Simulation summary

crystal & symmetry & functional & cell volume per atom [A^3/atom] & lab value \\
\hline
orthorhombic BaTlH & Cmcm, orthorhombic & r2SCAN & 28.5 & - \\
α-Ga2O3 & R-3c & HSE06 & 9.6 & Ga2O3 (C2/m): volume = 10.44 Å³/atom (273 K, diffraction) \\